Simulation summary

Calculations on C1 N2 Nb1 Ta2 (P-6m2) with PET-OMAD-S (machine-learned potential) yield an energy of formation of -1.0 eV/atom.
Calculations on L12 LaSn3 (Pm-3m) with r2SCAN yield an energy of formation of -0.6 eV/atom. As measured, it has a formation enthalpy of -243 kJ/mol (give or take 0.021, by direct calorimetry).